Simulation summary

r²SCAN+rVV10 gives BaCr2Te4 (Pnma) a volume of 29.2 Å³/atom.
r2SCAN meta-GGA predicts that Mn2NiCu2Al (C2/m) has a shear modulus of 83 GPa and a Young's modulus of 204 GPa.
r²SCAN+rVV10 predicts that Fe4SnSe3S2 (P-1) has a magnetic moment of 0.00 μB/atom.
r2SCAN meta-GGA gives MgOs2O6 (C2/m) a density of 8.72 g/cm³ and a cohesive energy of 5.42 eV/atom.
r²SCAN+rVV10 gives Ag2Cu2O2(SeO3) (P2_1/m) a largest atomic moment of 0.54 μB, a magnetisation of 0.00 T and a lead of parallel spins over the best other order of -117 meV per magnetic atom.
HSE06 hybrid DFT predicts that chalcopyrite CdSiAs2 (I-42d) has a computed least direct gap of 1.51 eV. Experiment gives CdSiAs2 (I-42d) a band gap of 1.55 eV.
r2SCAN meta-GGA predicts that BP (Pa-3) has a density of 3.13 g/cm³ and a cohesive energy of 4.90 eV/atom. In experiments on BP (F-43m), the cohesive energy is 984 kJ/mol (heats of formation). In experiments on BP (sphalerite, F-43m), the density is 2.9 g/cm³ (low-temperature form).
r²SCAN+U predicts that BaCa2V18O48 (P-1) has a density of 3.30 g/cm³ and an energy above competing phases of 35 meV/atom.
r2SCAN meta-GGA predicts that CuFe5N4 (P1) has a magnetic moment of 0.24 μB/atom.
r²SCAN+D4 predicts that Bi2GeSe4 (R-3m) has a formation energy of -0.35 eV/atom.
r²SCAN+U+rVV10 gives Bi2VO4 (P2_1/c) a volume of 15.4 Å³/atom.
r²SCAN+rVV10 predicts that ZrMo2O7 (P2_1/c) (treated as non-magnetic) has a volume of 11.5 Å³/atom.
r²SCAN+DMFT at 600 K with a fixed double counting predicts that ScTiCo6 (Fm-3m) (double counting: fixed, bands: r2scan, kelvin: 600) has a magnetic ions' share of the states at the poorer edge of the gap by DMFT, taken as 0 if there is no gap or a wide band sets it of 0.00 %.
r2SCAN meta-GGA predicts that CuFeScIrO5 (P3m1) has a density of 6.88 g/cm³ and a cohesive energy of 5.53 eV/atom.
r²SCAN+rVV10 gives RuPd3P5 (P6_3/mmc) a computed band gap of 0.00 eV.
G0W0 with the Bethe-Salpeter equation (from r²SCAN) gives C20H18O2N4 (P-1) (remark: estimated for the indirect exciton, with the direct one at 1.96 eV) a computed optical gap by G0W0 and the Bethe-Salpeter equation of 1.71 eV.